At the optB88-vdW level, diamond cubic Sn shows a volume per atom of 37.5 Å³/atom. In the lab, it shows a volume of 34.19 Å³/atom (diffraction).

According to DFT-LDA, Rb$_2$SeCl$_6$ in Fm$\bar{3}$m has a volume per atom of 25.0 Å³/atom. When it is measured, the volume is 27.59 Å³/atom (diffraction).

According to N12, KRhSSe in R3m has a volume per atom of 21.1 Å³/atom.

At the DFT (PBEsol) level, CsCaP in P4/nmm (+1% biaxial strain in the (001) plane) shows a volume per atom of 33.8 Å³/atom.